Calculations on HfPdTe4 [P-3m1, #164] with DFT-LDA yield an average DOS within approximately ±0.2 eV of the Fermi level of 0.347 states/eV per atom.

Calculations on silicon phosphide [I4mm, #107] with hybrid DFT (HSE06) yield an average DOS within approximately ±0.2 eV of the Fermi level of 0.164 states/eV per atom and a mean Fermi velocity ⟨vF⟩ of 17.08 10⁵ m/s.

With DFT (r2SCAN), we obtain for Ta3CrRu4 [Im-3m, #229] (on the lattice of V3CrRu4) an average DOS within approximately ±0.2 eV of the Fermi level of 0.541 states/eV per atom, a spin polarization ratio near the Fermi energy of 49.40 % and a maximum local spin moment of 3.158 Bohr magnetons.

With DFT (r2SCAN), we obtain for In6LuScO2 [Fm-3m, #225] an average DOS within approximately ±0.2 eV of the Fermi level of 0.717 states/eV per atom.

Calculations on ZrNb2Se4Te2 [P3m1, #156] with r²SCAN+rVV10+SOC yield an average DOS within approximately ±0.2 eV of the Fermi level of 0.604 states/eV per atom.

Calculations on Zr2GaC MAX phase with DFT (PBEsol) yield an average DOS within approximately ±0.2 eV of the Fermi level of 0.359 states/eV per atom, a Voigt–Reuss–Hill shear modulus of 94.17 GPa, a Young's modulus E in the Hill approximation of 229.8 GPa, a total-energy difference E − E_R3m of -25.75 meV/atom, a Voigt-Reuss-Hill Poisson ratio ν_VRH of 0.220 and a polycrystalline P-wave velocity of 6.306 km s⁻¹.

Calculations on Ge3S2Se4 [P-3m1, #164] with rVV10 yield an average DOS within approximately ±0.2 eV of the Fermi level of 0.293 states/eV per atom.

Calculations on Hf2VCN2 [Cm, #8] with vdW-DF3-opt1 yield an average DOS within approximately ±0.2 eV of the Fermi level of 0.693 states/eV per atom.

With DFT (PBEsol), we obtain for Ti2Cr [Cmcm] (-2.4% uniaxial strain along [010]) an average DOS within approximately ±0.2 eV of the Fermi level of 1.341 states/eV per atom, a strain-induced change in total energy of 2.884 meV/atom and a uniaxial tensile stress (negative in compression) of -2.935 GPa.

Calculations on ZrPdSn [P63mc, #186] with DFT (r2SCAN) yield an average DOS within approximately ±0.2 eV of the Fermi level of 0.254 states/eV per atom and a total-energy difference E − E_F-43m of 81.08 meV/atom.

With DFT (r2SCAN), we obtain for manganese aluminum [P4/mmm, #123] an average DOS within approximately ±0.2 eV of the Fermi level of 0.513 states/eV per atom, a mean Fermi velocity ⟨vF⟩ of 5.481 10⁵ m/s, a spin polarization ratio near the Fermi energy of -40.03 % and a maximum local spin moment of 3.359 Bohr magnetons. In the lab, MnAl (τ, P4/mmm) shows an ordered moment of 1.94 μB (for Mn).

Calculations on HfNiAs [P63/mmc] with HSE12s yield an average DOS within approximately ±0.2 eV of the Fermi level of 0.469 states/eV per atom.

With r²SCAN-L, we obtain for MoRhCu [Imm2, #44] an average DOS within approximately ±0.2 eV of the Fermi level of 0.680 states/eV per atom and a mean Fermi velocity ⟨vF⟩ of 4.319 10⁵ m/s.

With PBEsol+SOC, we obtain for Ti4NiAg [P4/mmm] an average DOS within approximately ±0.2 eV of the Fermi level of 0.716 states/eV per atom.

With optB88-vdW, we obtain for Pd7Hg [Fm-3m] an average DOS within approximately ±0.2 eV of the Fermi level of 1.579 states/eV per atom.

Calculations on Sb3Se2 [R-3m] with GAM yield an average DOS within approximately ±0.2 eV of the Fermi level of 0.800 states/eV per atom.

With DFT (PBEsol), we obtain for A15 tantalum an average DOS within approximately ±0.2 eV of the Fermi level of 1.039 states/eV per atom, a Voigt–Reuss–Hill shear modulus of 58.97 GPa, a Young's modulus E in the Hill approximation of 161.5 GPa, a second-order elastic constant C11 of 297.9 GPa, a second-order elastic constant C12 of 160.8 GPa and a second-order elastic constant C44 of 53.33 GPa. Experiment gives Ta (Im-3m) a shear modulus of 69.3 GPa (ultrasonic interferometry at room temperature) and a Young's modulus of 185 GPa (annealed).

Calculations on C15 YNi2 (on the lattice of CmNi2) with BLYP yield an average DOS within approximately ±0.2 eV of the Fermi level of 0.587 states/eV per atom and a maximum local spin moment of 0.000 Bohr magnetons.

With optB88-vdW, we obtain for Ca3IrC4 [C2/m, #12] an average DOS within approximately ±0.2 eV of the Fermi level of 0.252 states/eV per atom.

With DFT (r2SCAN), we obtain for Zr2RhP [Amm2, #38] (on the lattice of Zr2NiP) an average DOS within approximately ±0.2 eV of the Fermi level of 0.779 states/eV per atom, a mean Fermi velocity ⟨vF⟩ of 3.426 10⁵ m/s, an orientationally averaged unscreened plasma frequency of 4.065 eV and a direction-averaged ρλ of 11.41 10⁻¹⁶ Ω m².

With DFT-LDA, we obtain for TiMo5RuAg [Pmm2, #25] an average DOS within approximately ±0.2 eV of the Fermi level of 0.968 states/eV per atom.

With DFT (PBEsol), we obtain for Mo2Ru [Cmme] (on the lattice of Mo2Ag) an average DOS within approximately ±0.2 eV of the Fermi level of 1.215 states/eV per atom, an orientationally averaged unscreened plasma frequency of 5.939 eV and a direction-averaged ρλ of 6.822 10⁻¹⁶ Ω m².

Calculations on ZrV3CN3 [Amm2] with rSCAN yield an average DOS within approximately ±0.2 eV of the Fermi level of 0.416 states/eV per atom.

With DFT (PBEsol), we obtain for CuGeSiP3 [Cm] an average DOS within approximately ±0.2 eV of the Fermi level of 0.080 states/eV per atom, a Voigt–Reuss–Hill shear modulus of 53.96 GPa, a Young's modulus E in the Hill approximation of 136.6 GPa, a Voigt-Reuss-Hill Poisson ratio ν_VRH of 0.266, a polycrystalline P-wave velocity of 6.594 km s⁻¹ and a speed of sound (shear waves, polycrystal) of 3.726 km s⁻¹.

With OFR2, we obtain for SrYAl4 [F-43m, #216] an average DOS within approximately ±0.2 eV of the Fermi level of 0.570 states/eV per atom.

With mBEEF, we obtain for MgPd2Zn3 [P6/mmm] an average DOS within approximately ±0.2 eV of the Fermi level of 0.300 states/eV per atom.

Calculations on La2NiP2 [I4/mmm, #139] with r²SCAN-L yield an average DOS within approximately ±0.2 eV of the Fermi level of 0.281 states/eV per atom.

Calculations on Cu3BiTe4 [I4/mmm, #139] with DFT (PBEsol) yield an average DOS within approximately ±0.2 eV of the Fermi level of 0.550 states/eV per atom, a Voigt–Reuss–Hill shear modulus of 24.10 GPa, a Young's modulus E in the Hill approximation of 64.76 GPa, a second-order elastic constant C11 of 114.4 GPa, a second-order elastic constant C12 of 43.76 GPa and a second-order elastic constant C13 of 37.28 GPa.

Calculations on TaAl3 [Pm-3m] with LAK yield an average DOS within approximately ±0.2 eV of the Fermi level of 0.493 states/eV per atom and a mean Fermi velocity ⟨vF⟩ of 6.473 10⁵ m/s.

With OFR2, we obtain for WMn2Ga [Fm-3m, #225] an average DOS within approximately ±0.2 eV of the Fermi level of 0.690 states/eV per atom, a mean Fermi velocity ⟨vF⟩ of 2.206 10⁵ m/s, a spin polarization ratio near the Fermi energy of -81.97 % and a maximum local spin moment of 0.621 Bohr magnetons.

With DFT (r2SCAN), we obtain for SrPd4Ag [F-43m] an average DOS within approximately ±0.2 eV of the Fermi level of 0.608 states/eV per atom, an orientationally averaged unscreened plasma frequency of 4.194 eV and a direction-averaged ρλ of 13.63 10⁻¹⁶ Ω m².

Calculations on BaRhIrAl2 [I-4m2, #119] (on the lattice of BaRhIrSn2) with SG4 yield an average DOS within approximately ±0.2 eV of the Fermi level of 0.407 states/eV per atom.